First-principles data

DFT (PBEsol) gives chalcopyrite MgSiP2 [I-42d] (+1% uniaxial strain along [110]) a mean atomic volume of 20.7 Å3/atom. Experimentally, unstrained MgSiP2 (I-42d) has a volume of 20.65 Å³/atom (diffraction).
DFT (PBEsol) predicts that TiRhAs [P-62m] has a mean atomic volume of 14.7 Å3/atom. Experiment gives TiRhAs (Pnma) a volume of 14.88 Å³/atom (diffraction).
DFT (LDA) gives elpasolite Br₆Cs₂NaSc a mean atomic volume of 30.7 Å3/atom.
DFT (r2SCAN) gives AuScTe₂ [R3̄m, rhombohedral] a mean atomic volume of 32.8 Å3/atom.